crystal	space group	case	functional	remark	formation enthalpy [eV atom⁻¹]	experiment
rhombohedral Zr3VTe8	R-3m	-	SevenNet-l3i5 (machine-learned potential)	doubtful: it includes the strain energy of another functional's geometry	-0.73	-
rhombohedral Cd2Zn2S3Te	R3m	-	GAM	doubtful: it includes the strain energy of another functional's geometry	-0.44	-
monazite-type LaAsO4	P21/c	-	MACE-MPA-0 (machine-learned potential)	-	-2.55	formation enthalpy = -1556.9 kJ/mol (298 K)
monoclinic CaScCuSe3	P21/m	-	DFT-HSE06	-	-1.64	-
monoclinic Ta4Se7S	Cm	-	HSE06+D3(BJ)	-	-0.94	-
tetragonal WMo4Rh5	P4/mmm	-	PET-OMAD-S (machine-learned potential)	-	-0.18	-
Ru6Ge2Si	P-62m	-	optPBE-vdW	-	-0.02	-
tetragonal LaPd2GeSb	P4/nmm	-	DFT (LDA)	doubtful: it includes the strain energy of another functional's geometry	-0.93	-
tetragonal TbCuSb2	P4/nmm	-	MS-B86bl	doubtful: it includes the strain energy of another functional's geometry	-0.67	-
ScI3	R-3	sheet, 1 layer	rVV10	-	-1.54	-
monoclinic W4TeS7	Pm	-	MS-PBEl	doubtful: it includes the strain energy of another functional's geometry	-0.47	-
monoclinic thallium(I) hexafluoroantimonate (TlSbF6)	C2/m	-	DFT (LDA)	doubtful: it includes the strain energy of another functional's geometry	-2.39	-
hexagonal MgNi2Te3	P6322	-	DFT (LDA)	doubtful: it includes the strain energy of another functional's geometry	-0.25	-
rhombohedral Hf3Ti4CN6	R3m	-	PET-OMAD-S (machine-learned potential)	-	-1.81	-
Ta2V4FeIr	Pm	-	DFT-HSE06	-	-0.16	-
rhombohedral IrCo2AgAl4	R-3m	-	DFT-PBEsol	-	-0.48	-
ScMnGe	Pnma	-	DFT-PBEsol	not the ground state	-0.57	-
tetragonal AgZn2GaS4	I-42m	-	r2SCAN+D4	doubtful: it includes the strain energy of another functional's geometry	-0.85	-
rhombohedral BiSbSeTe2	R-3m	atomically thin sheet, 1L	rev-vdW-DF2	-	-0.18	-
monoclinic Ni4Au2Sn7	C2/m	-	DFT-r2SCAN	-	-0.17	-
Zr2Ga	P63/mmc	-	r2SCAN+D3(BJ)	-	-0.52	Zr2Ga (I4/mcm): formation enthalpy = -160.2 kJ/mol (powder, high-temperature direct synthesis calorimetry)
trigonal Ga3NPSb	P3m1	-	DFT-PBEsol	-	-0.01	-
tetragonal TiRh8	I4/mmm	-	DFT-HSE06	doubtful: it includes the strain energy of another functional's geometry	-0.33	-
monoclinic V4AgAuS8	Cm	-	DFT-r2SCAN	-	-0.89	-